{"compound": "chalcopyrite copper indium diselenide", "system": "point defect Pb(In), 1 in 8", "method": "GGA-PBE", "lattice constant a [Å]": 5.893, "lattice constant c [Å]": 11.88, "mean distance from the doped site to its 4 nearest neighbours [Å]": 2.852, "change in volume per atom [%]": 1.378}
{"compound": "Ta2HfAlC2", "space_group": "P-6m2", "method": "GGA-PBE", "lattice constant a [Å]": 3.190, "lattice constant c [Å]": 19.14}
{"compound": "B3Sb2As", "space_group": "Imm2, #44", "method": "r2SCAN meta-GGA", "lattice constant a [Å]": 3.606, "lattice constant b [Å]": 10.82, "lattice constant c [Å]": 5.107, "density [g/cm³]": 5.849, "mean distance to the nearest neighbour [Å]": 2.143, "shortest distance between two atoms [Å]": 2.071}
{"compound": "BaBiO2Cl", "space_group": "Cmcm, #63", "experiment": "a = 5.88, b = 12.945, c = 5.677 Å (single crystal, single-crystal X-ray diffraction, on the paper's own axes)", "method": "DFT-LDA", "lattice constant a [Å]": 5.782, "lattice constant b [Å]": 12.55, "lattice constant c [Å]": 5.628, "density [g/cm³]": 6.728, "mean distance to the nearest neighbour [Å]": 2.470, "shortest distance between two atoms [Å]": 2.176}
{"compound": "half-Heusler titanium cobalt antimonide", "system": "point defect Sn(Sb), 1 in 8", "method": "GGA-PBEsol", "lattice constant a [Å]": 5.824, "mean distance from the doped site to its 4 nearest neighbours [Å]": 2.546, "change in volume per atom [%]": 0.349}
{"compound": "K4AgAuSb2", "space_group": "C2/m", "method": "GGA-PBE", "lattice constant a [Å]": 8.174, "lattice constant b [Å]": 10.61, "lattice constant c [Å]": 6.459, "density [g/cm³]": 4.178, "mean distance to the nearest neighbour [Å]": 3.146, "mean distance from Sb to its 2 nearest neighbours [Å]": 2.705}
{"compound": "Sc2InN3", "space_group": "P-3m1, #164", "system": "point defect O(N) (site 4 of 4), 16.7% O", "method": "DFT-LDA", "lattice constant a [Å]": 3.191, "lattice constant c [Å]": 15.61, "mean distance from the doped site to its 6 nearest neighbours [Å]": 2.361, "change in volume per atom [%]": 0.936}
{"compound": "SnSi4C5", "space_group": "Cm", "method": "DFT-LDA", "lattice constant a [Å]": 10.46, "lattice constant b [Å]": 3.149, "lattice constant c [Å]": 7.736}
{"compound": "Cd4S2SeTe", "space_group": "Pm, #6", "method": "r2SCAN meta-GGA", "lattice constant a [Å]": 7.068, "lattice constant b [Å]": 4.326, "lattice constant c [Å]": 7.484, "density [g/cm³]": 5.228, "mean distance to the nearest neighbour [Å]": 2.598, "mean distance from Cd to its 4 nearest neighbours [Å]": 2.653}
{"compound": "In4As3P", "space_group": "P-43m, #215", "system": "point defect Ge(P), 1 in 4", "method": "GGA-PBE", "lattice constant a [Å]": 6.150, "mean distance from the doped site to its 4 nearest neighbours [Å]": 2.650, "change in volume per atom [%]": 0.781}
{"compound": "Ge3Si3N8", "space_group": "R-3m", "system": "O substituting for N (next to 3 Ge and 1 Si), 1 in 16", "method": "GGA-PBE", "lattice constant a [Å]": 5.710, "lattice constant c [Å]": 14.01, "mean distance from the doped site to its 4 nearest neighbours [Å]": 2.025, "change in volume per atom [%]": 1.011}
{"compound": "PdAu3", "space_group": "I4/mmm, #139", "method": "GGA-PBEsol", "lattice constant a [Å]": 4.061, "lattice constant c [Å]": 7.912}
{"compound": "CdNi2O4", "space_group": "I41/amd, #141", "method": "GGA-PBE", "lattice constant a [Å]": 5.933, "lattice constant c [Å]": 8.970, "density [g/cm³]": 6.180, "mean distance to the nearest neighbour [Å]": 1.981, "mean distance from Cd to its 4 nearest neighbours [Å]": 2.170}
{"compound": "CdZnO2", "space_group": "R3m, #160", "method": "GGA-PBEsol", "lattice constant a [Å]": 3.354, "lattice constant c [Å]": 16.96, "density [g/cm³]": 6.322, "mean distance to the nearest neighbour [Å]": 2.013, "shortest distance between two atoms [Å]": 1.935}
{"compound": "MgZnO2", "space_group": "Pmn21", "method": "GGA-PBEsol", "lattice constant a [Å]": 3.269, "lattice constant b [Å]": 5.607, "lattice constant c [Å]": 5.175, "density [g/cm³]": 4.260, "mean distance to the nearest neighbour [Å]": 1.970, "shortest distance between two atoms [Å]": 1.967}
{"compound": "GaAl2N3", "space_group": "P3m1", "system": "As substituting for N (next to 4 Al), 1 in 12", "method": "GGA-PBEsol", "lattice constant a [Å]": 3.200, "lattice constant c [Å]": 7.830, "mean distance from the doped site to its 4 nearest neighbours [Å]": 2.228, "change in volume per atom [%]": 7.370}